Computed values

Sb, (0001) film, approximately 7 Å thick, with Bi on the outermost Sb sites / LDA+SOC (remark: doubtful) / WF: 3.99 eV
α-quartz SiO2 (space group #154) / MACE-MPA-0+D3(BJ) (machine-learned potential) / cell volume per atom: 12.6 Å³/atom [measured: volume 12.56 Å³/atom (diffraction)]
ZnCdGeSiO6 (space group Pc) / DFT-PBEsol / cell volume per atom: 9.4 Å³/atom
ordered Ga0.5Al0.5As (space group #156) / DFT-PBEsol / calculated maximum gap around the Fermi energy: 0.817 eV / calculated gap between the highest occupied and lowest unoccupied levels: 0.817 eV
Al5P3N2 (space group #160), (11-20) slab, thickness t = 7.2 Å / DFT-r2SCAN / valence band maximum below the vacuum level: 5.66 eV
alpha-BeSO4, Be_i (q = 0), 30 atoms per supercell / DFT-PBEsol / largest displacement of a host atom: 1.228 Å
hexagonal WSi2 (space group #180) / PET-MAD-S 1.6 (machine-learned potential) / cell volume per atom: 13.3 Å³/atom [measured: WSi2 (I4/mmm): volume 13.48 Å³/atom (diffraction)]
HfSnPtSe6 (space group #156), V_Hf (q = 0), 36 atoms per supercell / DFT-r2SCAN (remark: doubtful: the moment doesn't fit the electron count, so bands are partly filled on this k-mesh) / M_tot per cell: 0.656 Bohr magnetons / largest local spin magnetic moment μ_spin: 0.082 Bohr magnetons
theta-Al2Cu (space group #140) / DFT-PBEsol (remark: doubtful: it includes the strain energy of another functional's geometry) / ΔEf: -0.14 eV per atom [measured: formation enthalpy -9.75 kcal/mol (298 K)]
Se (space group Cmmm) / PBE+D3(BJ) / density of states N(E) averaged over approximately EF ± 0.4 eV: 0.549 states/eV per atom
ordered Ta2Se0.5S0.5, Br_S in a sheet, 1 of 4 replaced / PET-OMat-S (machine-learned potential) / substitution energy: 1.13 eV
HfWN2 (space group #187), (11-20) slab, thickness t = 7.4 Å / DFT-PBEsol / density of states N(E) averaged over approximately EF ± 0.2 eV: 0.571 states/eV per atom
SnPb2CGe2 (space group P3m1), neutral Sn vacancy, 24-atom cell / PW91 / density of states N(E) averaged over approximately EF ± 0.4 eV: 0.366 states/eV per atom
akimotoite (MgSiO3) (space group #148), Sn_Mg, 1 of 14 replaced / HSE06@PBE / calculated maximum gap around the Fermi energy: 4.617 eV / calculated gap between the highest occupied and lowest unoccupied levels: 4.617 eV [measured: undoped MgSiO3 (enstatite, Pbca): band gap 8.8 eV (300 K, normal-incidence specular reflectance)]
L12 LaPb3 (space group Pm-3m), (111) surface, 5.7 Å film / revPBE / surface energy γ: 0.48 J/m2
ordered Zr0.5Ti0.5O2 (space group #13), (0 0 1) slab, thickness t = 12.7 Å / DFT-PBEsol / calculated electronic band gap: 2.23 eV [measured: bulk Zr0.5Ti0.5O2 (alloy, Pbcn): band gap 3.65 eV (diffuse reflectance at room temperature)]
TaNb2N3 (space group Cm), (010) surface, 8.8 Å film / DFT-r2SCAN (remark: doubtful: it includes the strain energy of another functional's geometry) / surface energy γ: 3.30 J/m2
rock-salt ScN (space group Fm-3m), V substituting for Sc, 1 in 16 / DFT-PBE / M_tot per cell: 1.187 Bohr magnetons / largest local spin magnetic moment μ_spin: 0.823 Bohr magnetons
Sn2GeSiO8 (space group C2/m), neutral Si-on-Sn antisite, 36-atom cell / DFT-PBE / calculated maximum gap around the Fermi energy: 0.965 eV / calculated gap between the highest occupied and lowest unoccupied levels: 0.965 eV
Ta2NbVO10 (space group #6) / DFT-PBEsol (remark: doubtful) / CBM effective mass: 1.94 m₀
InS (space group #12), sheet, 1 monolayer / PBEsol+D3(BJ) / electron affinity χ: 3.81 eV
beta-GaS (space group #194) / PBE+D3(BJ) / cell volume per atom: 21.5 Å³/atom [measured: volume 21.57 Å³/atom (diffraction)]
K2Se (space group #139), Bi_Se, +1.5% biaxial strain in the (001) plane, 1/8 doping / BLYP+D3(BJ) (remark: doubtful: it includes the strain energy of another functional's geometry) / substitution energy: 3.60 eV
shandite-type Ni3Sn2S2, Se_S, 1 of 8 replaced / DFT (LDA) (remark: doubtful) / density of states N(E) averaged over approximately EF ± 0.4 eV: 0.496 states/eV per atom